Simulation summary

When YSc3N in Pm-3m is calculated with PET-OMat-S (machine-learned potential), the isotropic aggregate VP is 5.090 km/s, the aggregate shear-wave velocity VS is 2.447 km/s and the Debye temperature ΘD from the average sound velocity is 301.1 K.

When CuNaO in I4/mmm (uniaxial strain ε = -1.5% along [100]) is calculated with DFT (PBE), the V/N is 15.6 Å³/atom. As measured, unstrained CuNaO (I4/mmm) has a volume of 15.27 Å³/atom (diffraction).

We ran DFT-LDA on AlVO3 in R3c (magnetic moments reversed on every other (0001) plane) and found that its magnetization M is 0.00 μ_B/atom.

We ran MACE-MPA-0 (machine-learned potential) on NiScSb in F-43m (using the LuNiSb cell parameters) and found that its softest optical mode frequency at q = 0 (negative if unstable) is 173.8 1/cm.

We ran DFT-LDA on tungsten mononitride in P6_3mc (uniaxial strain ε = -1% along [0001]) and found that its electronic density of states near the Fermi level (within about 0.4 eV) is 0.377 states/eV per atom.

We ran HSE06 hybrid DFT on In6PAs5 in P3m1 (+1.2% isotropic strain within the (0001) plane) and found that its calculated minimum direct band gap is 0.355 eV.

When ordered SnSe0.5Te0.5 in Amm2 (-3% isotropic strain within the (001) plane) is calculated with DFT-LDA, the calculated Eg is 0.00 eV.

We ran HSE06@PBE on a sheet of BiSbSeTe2 (uniaxially strained by +1.5% along a shortest lattice vector) and found that its calculated minimum direct band gap is 1.389 eV.